vdW-DF-cx run on hafnium tetrachloride (HfCl4) in P2/c finished: volume = 26.9 Å³/atom; vs lab value: volume 27.35 Å³/atom (diffraction)
DFT-r2SCAN run on ZrWC2 in P4/mmm, on the lattice of ZrTaC2 finished: elastic Debye temperature = 597.2 K
DFT-PBE run on Ba2HfMnO6 in P4/mmm, on the lattice of Ba2TiMnO6 finished: largest spin moment on one atom = 2.673 μB
DFT-PBE run on Mg3ZnO4 in P21/m finished: lattice constant a = 5.224 Å, lattice constant b = 3.022 Å, lattice constant c = 10.02 Å, density = 4.313 g/cm³, mean distance to the nearest neighbour = 2.122 Å, β of the conventional cell = 99.98 °
DFT-PBE run on In3Cu5O4 in C2/m finished: lattice constant a = 10.95 Å, lattice constant b = 6.652 Å, lattice constant c = 6.138 Å, density = 5.889 g/cm³, mean distance to the nearest neighbour = 1.997 Å, β of the conventional cell = 113.6 °
PBE+U run on Eu2Au2Cd in P4/mbm finished: largest spin moment on one atom = 6.750 μB
PW91 run on rocksalt zirconium nitride in Fm-3m (remark: without LO-TO splitting) finished: highest zone-center phonon frequency = 477 cm-1
DFT-PBE run on ScInN2 in R-3m finished: hole mass (harmonic mean over directions) = 0.421 m_e, shear modulus (Hill average) = 110.9 GPa, Young's modulus (Hill average) = 275.8 GPa, elastic constant C11 = 352.8 GPa, elastic constant C12 = 102.5 GPa
DFT-PBE run on tantalum disulfide (TaS2), free-standing 2D crystal finished: lattice constant a = 3.382 Å, mean distance to the nearest neighbour = 2.482 Å, height between the outermost atoms = 3.066 Å
DFT-HSE06 run on BiSbI6, free-standing 2D crystal, +2% uniaxial strain along a shortest lattice vector finished: computed band gap = 2.89 eV
PBE+D3(BJ) run on CsLuS2O8 in C2/m, +1% biaxial strain in the (100) plane finished: mean electron effective mass = 0.60 m_e
PBE+D3 run on zinc-blende GaBi in F-43m finished: bulk modulus = 41 GPa
DFT-PBE run on NbMo in Imma finished: density = 9.315 g/cm³, mean distance to the nearest neighbour = 2.765 Å, lattice constant a = 3.226 Å, lattice constant b = 4.539 Å, lattice constant c = 9.197 Å, mean distance from the Nb site to its 8 nearest neighbours = 2.813 Å
HSE06@PBE run on BiNbBr8 in C2/m, -1.5% biaxial strain in the (001) plane finished: computed smallest direct gap = 1.502 eV
MACE-MPA-0 (machine-learned potential) run on Pb2BiNbO6 in Amm2, -3% biaxial strain in the (010) plane, other dimensions held finished: energy relative to the unstrained cell = 13.57 meV/atom, mean in-plane stress, positive in tension = -4.411 GPa
DFT-PBEsol run on L12 Ni3Ge finished: formation energy = -0.35 eV/atom; vs lab value: formation enthalpy -117 kJ/mol
DFT-PBE run on Co5Pt2Cu in P3m1 finished: net magnetic moment = 1.11 μB/atom
DFT-PBEsol run on AgCrS2 in R3m, -0.75% uniaxial strain along [1-100] finished: net magnetic moment = 0.75 μB/atom
DFT-r2SCAN run on InBSH4 in F-43m, on the lattice of InBSF4 finished: density of states within about 0.2 eV of the Fermi level = 0.178 states/eV per atom
LDA (VWN) run on VSnTe4 in P2/m finished: net magnetic moment = 0.00 μB/atom
PET-MAD-S 1.6 (machine-learned potential) run on Cs3RbPt2Cl12 in P-4m2 finished: volume = 30.0 Å³/atom
DFT-PBEsol run on Ni6BSi2 in P-62m, +1.6% biaxial strain in the (10-10) plane, other dimensions held finished: mean distance to the nearest neighbour = 2.230 Å, shortest distance from Si to its first shell of neighbours = 2.348 Å, longest distance from Si to its first shell of neighbours = 2.386 Å
DFT-PBEsol run on ReRu in P3m1, +1.5% biaxial strain in the (0001) plane finished: density of states within about 0.2 eV of the Fermi level = 0.759 states/eV per atom, energy relative to the unstrained cell = 13.50 meV/atom, mean in-plane stress, positive in tension = 10.24 GPa
PET-OMat-S+D3(BJ) (machine-learned potential) run on Mo4SSe3Te4 in P3m1, +0.8% biaxial strain in the (0001) plane finished: energy relative to the unstrained cell = 1.637 meV/atom, mean in-plane stress, positive in tension = 1.476 GPa